Simulation summary

According to r²SCAN, In4AlGa7P6As6 (P1, No. 1) has a hole mass (harmonic mean over directions) of 0.203 m_e and an energy of mixing from In2Ga4P3As3 and In2Al4P3As3 in the P1 structure of 2.369 meV/atom.
As measured, La2ZnIrO6 (P21/c) has an ordered moment of 0.87 μB (monoclinic double perovskite, for Ir, 1.8 K, neutron powder diffraction). At the HSE06 level, La2ZnIrO6 (P21/c, No. 14) shows a largest spin moment on one atom of 0.576 μB.
According to r²SCAN, MoIr8 (I4/mmm, No. 139) has a volume of 14 Å³ per atom.
At the HSE06 level, a Sn dopant on a Ge site (Sn_Ge) (6-fold site) in ZrRh6Ge4 (P-6m2, No. 187) (12.5% Sn) shows a density of states within about 0.4 eV of the Fermi level of 0.297 states/eV per atom.
At the LDA level, HfTa2NbN4 (P3m1, No. 156) (remark: doubtful: it includes the strain energy of another functional's geometry) shows an energy of formation of -1.9 eV per atom.
At the HISS level, Sn substituting for In in Ag2InSe2S (Cc) (1 in 6) shows a density of states within about 0.4 eV of the Fermi level of 0.408 states/eV per atom.
At the r²SCAN level, MoGa2SbO8 (Cmmm, No. 65) (remark: not the ground state) shows a lattice constant a of 6.387 Å, a lattice constant b of 6.517 Å, a lattice constant c of 6.171 Å, a density of 6.273 g/cm³, a mean distance to the nearest neighbour of 1.957 Å and a mean distance from Mo to its 6 nearest neighbours of 1.966 Å.
At the r²SCAN level, a neutral Ga interstitial in In5GaP3As3 (Pmm2) (24-atom cell) shows a largest shift of a host atom of 0.198 Å.
At the MACE-MPA-0 (machine-learned potential) level, a N dopant on an O site (N_O) in Ca6Mg2O (Fm-3m, No. 225) (1 in 4) shows a substitution energy of 2.9 eV.
At the PBEsol level, In6GaSn2(100) surface (C2/m, No. 12) (12.4 Å film) shows a surface energy of 0.5 J/m².
According to optB88-vdW, a W dopant on a Ti site (W_Ti) in TiPd2Au4 (C2/m, No. 12) (1 in 4) has a density of states within about 0.4 eV of the Fermi level of 0.468 states/eV per atom.
At the SevenNet-l3i5 (machine-learned potential) level, a neutral Co-on-Zn antisite (site 2 of 3) in MgCo6Zn6 (Immm) (26-atom cell, from the pure elements) shows a defect formation energy of 0.6 eV.
At the MVS level, TiVAl2(100) surface (I4/mmm, No. 139) (11.6 Å film) shows a calculated band gap of 0.0 eV.
At the HSE06 level, a neutral O interstitial defect (O_i) in UPS (P4/nmm, No. 129) (24-atom cell, from the pure elements) (remark: doubtful: it includes the strain energy of another functional's geometry) shows a defect formation energy of -1.9 eV.
At the r²SCAN level, a Ti dopant on a Co site (Ti_Co) in C15 NbCo2 (Fd-3m, No. 227) (1 in 16) (remark: doubtful: the average over energy may be far from the value at the Fermi level itself, and can even change the other way) shows a density of states within about 0.4 eV of the Fermi level of 1.361 states/eV per atom.
According to PBEsol, CuZnBi (F-43m) has a volume of 20 Å³ per atom.
According to r²SCAN, PdAuSnBi(11-20) surface (P3m1, No. 156) (6.4 Å film) has a work function of 4.4 eV.
According to MACE-MPA-0 (machine-learned potential), AuO (C2/c, No. 15) has a volume of 17 Å³ per atom.
According to MS-B86bl, Hg6Te5Se (Pm, No. 6) (remark: doubtful: it includes the strain energy of another functional's geometry) has an energy of mixing from HgSe and HgTe in the R3m structure of 5.494 meV/atom.
According to PET-OMat-S (machine-learned potential), VFeMo6B8 (Cm, No. 8) has a volume of 10 Å³ per atom.
According to r²SCAN, LaRuIrP2 (P4/nmm) has a lattice constant a of 4.226 Å and a lattice constant c of 9.508 Å.
According to r²SCAN, a neutral Ti vacancy defect (v_Ti) (site 3 of 3) in Ti3Ir4In (P4/mmm, No. 123) (32-atom cell) has a mean outward shift of the defect site's first shell of neighbours of -0.071 Å and a largest shift of a host atom of 0.244 Å.
At the WC level, HfZrAu2 (P4mm) shows a density of states within about 0.4 eV of the Fermi level of 0.527 states/eV per atom.
At the HISS+SOC level, a (110) thin film of Au4Si (about 8 Å thick, with Cu for the outermost Au) shows an electron affinity of 4.7 eV.
According to PET-OMAD-S (machine-learned potential), a neutral Mg-on-Cu antisite defect (Mg_Cu) in Ca2Mg2CuP3 (P63/mmc, No. 194) (48-atom cell, from the pure elements) has a defect formation energy of 0.3 eV.
According to LDA, a freestanding sheet of 3R-Lu2CCl2 (2 layers) has a mean electron mass of 0.29 electron masses.
At the HSE06 level, a (11-20) thin film of WTi2VC4 (about 8 Å thick) shows a density of states within about 0.2 eV of the Fermi level of 0.247 states/eV per atom.
At the SOGGA level, La4Ag3Cu (P4/mmm, No. 123) shows a density of states within about 0.4 eV of the Fermi level of 1.092 states/eV per atom.
At the BEEF-vdW level, a Se dopant on a S site (Se_S) in CuHfNS (R-3m, No. 166) (1 in 8) shows a calculated widest gap near the Fermi level of 0.943 eV and a calculated gap between filled and empty levels of 0.943 eV.
At the PBEsol level, a neutral vanadium vacancy defect (Va_V) (site 2 of 2) in V2WTa2C5 (R3m, No. 160) (40-atom cell, from the pure elements) (remark: doubtful: the cells may differ in a second way, such as a distortion that only some of them made, so their differences needn't come from the stated change) shows a defect formation energy of 4.7 eV.
At the PBEsol level, a neutral native Cl interstitial (Cl_i) in Na3LuCl6 (R-3, No. 148) (30-atom cell) shows a net spin moment of the cell of 1 μB and a largest spin moment on one atom of 0.212 μB.
At the SevenNet-l3i5 (machine-learned potential) level, ordered Y2Mg3Si1.5Ge0.5 (P1, No. 1) shows an energy of mixing from Y2Mg3Si2 and Y2Mg3Ge2 in the C2/m structure of -1.258 meV/atom.